Calculated properties

CdAlCl$_4$ [P$\bar{3}$, no. 147] was studied in r2SCAN meta-GGA, where its atomic volume equals 29.1 Å³ per atom.
Experimentally, Tl3(CO3)F (P21/m) has a volume of 18.27 Å³/atom (diffraction). Within r2SCAN+rVV10, Tl$_3$(CO$_3$)F [R3m, no. 160] is found to have an atomic volume of 17.4 Å³ per atom.
Within r2SCAN meta-GGA, YCoNi2B2 [Cmmm] is found to have an atomic volume of 10.9 Å³ per atom.
Nb2TcB2 [P4/mbm] was studied in r2SCAN meta-GGA, where its atomic volume equals 11.9 Å³ per atom.
Within r2SCAN+rVV10, Sc$_2$NBr$_2$ [P$\bar{3}$m1, no. 164] is found to have an atomic volume of 18.9 Å³ per atom.
Within r2SCAN meta-GGA, SrCaTi$_2$O$_6$ [Ama2, no. 40] is found to have an atomic volume of 11.6 Å³ per atom.
Within r2SCAN meta-GGA, ZnBeSi2O6 [C222] is found to have an atomic volume of 12.3 Å³ per atom.
LiMn$_3$N [Pm$\bar{3}$m, no. 221] was studied in r2SCAN meta-GGA, where its atomic volume equals 12.5 Å³ per atom.
Within r2SCAN+rVV10, Ba$_3$NbSb$_3$O [Pnma, no. 62] is found to have an atomic volume of 36.1 Å³ per atom.
Measurements on Tl2S (P-3m1) find a volume of 28.71 Å³/atom (diffraction). Within HSE06+D3, Tl$_2$S (thallium(I) sulfide) [P$\bar{3}$m1, no. 164] is found to have an atomic volume of 28.9 Å³ per atom.
Experiment gives Cs2AgAuCl6 (I4/mmm) a volume of 29.98 Å³/atom (diffraction). Within HSE06 hybrid DFT, Cs$_2$AgAuCl$_6$ [I4/mmm, no. 139] is found to have an atomic volume of 31.8 Å³ per atom.
Within r2SCAN meta-GGA, Fe$_7$GaN$_8$ [F$\bar{4}$3m, no. 216] is found to have an atomic volume of 11.1 Å³ per atom.
Within GGA-PBEsol, Sc$_2$ZrAlC$_2$ [P6$_3$/mmc, no. 194] is found to have an atomic volume of 15.8 Å³ per atom.
BaBeTiO$_4$ [P3, no. 143] was studied in r2SCAN+rVV10, where its atomic volume equals 13.7 Å³ per atom.
Within r2SCAN+D4, NbCl$_2$F$_2$ [Immm, no. 71] is found to have an atomic volume of 19.6 Å³ per atom.
Within GGA-PBE, CsHfS$_2$ [R$\bar{3}$m, no. 166] is found to have an atomic volume of 25.0 Å³ per atom.